GaBPAs (No. 160) by r2SCAN → volume 16.9 Å³/atom
Zr2PtNiSi4 (Pm) by PET-OMat-S (machine-learned potential) → volume 16.1 Å³/atom
LaZnGe (lanthanum zinc germanide) (No. 194) by PBEsol → volume 22.3 Å³/atom
Cd2HgSe3 (cadmium mercury selenide) (No. 156) by PBEsol → volume 28.5 Å³/atom
BeCu3S4 (beryllium copper sulfide) (No. 215) by r2SCAN → volume 16.5 Å³/atom
KAsS3 (No. 71) by r2SCAN → volume 28.0 Å³/atom
Fe2CoPt (I4/mmm) by EAM (force field) → volume 11.9 Å³/atom
RuNi6Cu intermetallic (No. 123) by HSE06 → volume 11.5 Å³/atom
CrCoNi6 (I4/mmm) by PBEsol → volume 10.5 Å³/atom
VPtS2Se2 (No. 6) by rev-vdW-DF2 → volume 19.4 Å³/atom
CaGeTe2 (No. 166) by r2SCAN → volume 30.0 Å³/atom
SrCa2TeN4 (No. 31) by vdW-DF-cx → volume 18.1 Å³/atom
Ba2Cd2AsSbF2 (No. 99) by r2SCAN → volume 25.0 Å³/atom
C5H8F4N2O (C2/c), +1.5% biaxial strain in the (001) plane by r2SCAN+rVV10 → volume 8.6 Å³/atom; vs measured: unstrained C5H8F4N2O (C2/c): volume 9.04 Å³/atom (93 K, diffraction)
TaSi2 (tantalum silicide) (No. 63) by HSE12s+SOC → volume 14.8 Å³/atom; vs measured: TaSi2 (P6422): volume 14.47 Å³/atom (diffraction)
Co2Ag2Ni (I4mm) by PBEsol → volume 12.9 Å³/atom
Cu2CdSiS2Te2 (No. 5) by SevenNet-0 (machine-learned potential) → volume 23.7 Å³/atom
wolframite-type NiMoO4 (No. 13), parallel spin configuration by LDA → volume 9.8 Å³/atom
AgTlGeF6 (No. 216) by PBEsol → volume 16.8 Å³/atom
CH4N2Se (No. 26) by r2SCAN+D3(BJ) → volume 11.6 Å³/atom
KBaAs (P-62m) by HSE06 → volume 35.1 Å³/atom
Ni12AlSi3 (nickel aluminum silicide) (No. 123), under uniaxial strain of +4.5% in the [001] direction by r2SCAN → volume 10.7 Å³/atom
ordered Mg0.8Zn0.2Se (No. 166) by r2SCAN → volume 20.1 Å³/atom
YWN3 (C2/c), at 5 GPa by MACE-MPA-0+D3(BJ) (machine-learned potential) → volume 13.8 Å³/atom